DFT results

hexagonal V3Al (#194)
functional: GGA-PBEsol
formation energy: -0.05 eV per atom

beta-brass (CuZn) (Pm-3m), -0.75% biaxial strain in the (111) plane
functional: GGA-PBEsol
density of states within about 0.2 eV of the Fermi level: 0.242 states/eV per atom
mean Fermi velocity: 12.97 10⁵ m/s
energy relative to the unstrained cell: 1.197 meV/atom
mean in-plane stress, positive in tension: -2.153 GPa

cubic Rh7Zn (#225)
functional: r²SCAN
density of states within about 0.2 eV of the Fermi level: 1.127 states/eV per atom

triclinic cadmium disulfate (CdS2O7) (#2)
functional: DD-r2SCANH
calculated smallest direct gap: 9.178 eV

InGa6Sb7 (R3m)
functional: MACE-MPA-0 (machine-learned potential)
elastic constant C44: 20.51 GPa
Poisson's ratio (Hill average): 0.285
Vickers hardness (empirical estimate): 3.582 GPa
longitudinal speed of sound in a polycrystal: 3.841 km/s
transverse speed of sound in a polycrystal: 2.105 km/s
elastic Debye temperature: 223.2 K

IF5 (Cmc21)
functional: rev-vdW-DF2
remark: doubtful: two programs disagree under rev-vdW-DF2
volume: 16.7 Å³ per atom
experimental value: IF5 (C2/c): volume = 15.91 Å³/atom (diffraction)

tetragonal Sr2Ti2Bi2OF2 (#139)
functional: r2SCAN+rVV10
density of states within about 0.2 eV of the Fermi level: 0.393 states/eV per atom

monoclinic C10H6Ga2F4N4 (#12)
functional: HSE06+D3
volume: 12.2 Å³ per atom

cubic Pt3Al (#221), -0.8% biaxial strain in the (110) plane
functional: MEAM (force field)
energy relative to the unstrained cell: 2.058 meV/atom
mean in-plane stress, positive in tension: -2.847 GPa

orthorhombic NaTlAu2I4 (#23)
functional: PET-OMAD-S (machine-learned potential)
remark: doubtful: it relaxed to a cell whose proportions differ from the given one's by over 8%
bulk modulus: 13 GPa

C14H8CuN6O2 (P-1), at 3 GPa
functional: rVV10
volume: 9.1 Å³ per atom
experimental value: C14H8CuN6O2 (P-1) at ambient pressure: volume = 10.46 Å³/atom (100 K, diffraction)

monoclinic Hf2IrSi2 (#12)
functional: GGA-PBEsol
calculated band gap: 0.00 eV

triclinic Cs2AlGaC4O12 (#2), +1% uniaxial strain along [100]
functional: RS-DDH
onset of strong absorption (10 per μm): 8.918 eV
reflectance at 589 nm: 4.664 %
refractive index at 589 nm: 1.551
extinction coefficient at 589 nm: 0.000
refractive index at 193 nm: 1.656
extinction coefficient at 193 nm: 0.000

tetragonal Zr3Mn2Pd (#123)
functional: HSE
calculated band gap: 0.00 eV

Hf2Zr2S5Te3 (Pm)
functional: r2SCAN+D3(BJ)
shortest distance from Hf to its first shell of neighbours: 2.521 Å
longest distance from Hf to its first shell of neighbours: 2.898 Å

Cd2MgWO6 (P21/c)
functional: BLYP
calculated band gap: 2.50 eV